1. Ta4W5 (space group I4/mmm): LDA density of states within about 0.2 eV of the Fermi energy 0.522 states/eV per atom
2. CuAgGa2S3Te (space group Cm): r²SCAN conduction-band effective mass 0.14 mₑ
3. CaGeTe2 (space group Fd-3m): r²SCAN E_form -0.9 eV per atom
4. Mn5Co6Al (space group Cmmm): PBEsol+DMFT largest lasting magnetic moment of any d shell in the paramagnetic regime 3.172 μB, max. instantaneous d moment 3.412 μB
5. Hf4Zr2FeAs2 (space group Amm2), uniaxial strain ε = -1% along [010]: MACE-MPA-0 (machine-learned potential) strain energy E_s 0.855 meV/atom, σ (uniaxial, tension positive) -1.449 GPa
6. La2Ni4Sb2CN (space group C2/m), uniaxial strain ε = +0.75% along [010]: r2SCAN+SOC density of states within about 0.2 eV of the Fermi energy 0.674 states/eV per atom
7. Ti3Ga3Al2 (space group Pmmm): PBEsol density of states within about 0.2 eV of the Fermi energy 0.543 states/eV per atom, G_H 78.15 GPa, polycrystalline Young's modulus (Hill) 192.0 GPa, ν_H 0.228, longitudinal wave velocity of the polycrystalline aggregate 6.347 km s⁻¹, polycrystalline transverse sound velocity 3.766 km s⁻¹
8. Sn2Ge5Se7 (space group R-3m): PET-OMAD-S (machine-learned potential) G_H 29.72 GPa, polycrystalline Young's modulus (Hill) 76.70 GPa, C11 96.96 GPa, C12 29.72 GPa, C13 52.26 GPa, C33 87.73 GPa
9. KAuCl4 (space group C2/c): MACE-MPA-0 (machine-learned potential) volume per atom 31 Å³/atom; vs observed: KAuCl4 (P21/c): volume = 27.61 Å³/atom (diffraction)
10. Si5Ge6C (space group Pm): r²SCAN average first-shell bond length around the Si site 2.333 Å
11. TaTiSi (space group P-62m): OFR2 calculated E_g 0.0 eV
12. Cu2HgGeSe3Te (space group Cm): PBEsol E_form -0.2 eV per atom
13. Rh2NiAl4 (space group R-3m): PET-OMat-S (machine-learned potential) wavenumber of the lowest-lying optical phonon at the Brillouin zone centre (negative if imaginary) 97.72 1/cm
14. TiMo3W2PtIr (space group Pm): LDA density of states within about 0.2 eV of the Fermi energy 0.976 states/eV per atom
15. Fe2AlGe (space group Fmm2), no spin: BEEF-vdW (remark: doubtful: it includes the strain energy of another functional's geometry) E − E_FM (reference started ferromagnetic) 0.36 meV per Fe atom
16. Y2Cr2CSi2 (space group C2/m): OFR2 (remark: doubtful: it includes the strain energy of another functional's geometry) E_form -0.6 eV per atom
17. VO2 (space group Fm-3m): PET-OMat-S (machine-learned potential) volume per atom 9 Å³/atom; vs observed: VO2 (P21/c): volume = 9.79 Å³/atom (diffraction)
18. HfCrAl6 (space group P4/mmm), magnetic moments in a 120° spiral: LDA (remark: doubtful: it includes the strain energy of another functional's geometry) total energy with respect to the solution started from parallel spins 38.02 meV per Cr atom
19. SrCd2F6 (space group C2/m): SevenNet-0 (machine-learned potential) (remark: without LO-TO splitting) highest phonon wavenumber at q = 0 (without LO–TO splitting) 398 1/cm
20. Ru3CoAgAl4 (space group Fmm2), +2.4% biaxial strain in the (001) plane: r²SCAN calculated E_g 0.0 eV
21. PtCo4Ni3 (space group Pmm2): PET-OMat-S (machine-learned potential) volume per atom 12 Å³/atom
22. TiTe3 (space group P4/mmm), +2% biaxial strain in the (110) plane: HSE06 calculated E_g 0.0 eV
23. Ca3CdO (space group Pm-3m): r2SCAN-L E_form -1.4 eV per atom
24. LiAg2BiSe4 (space group I-4): SOGGA E_form -0.2 eV per atom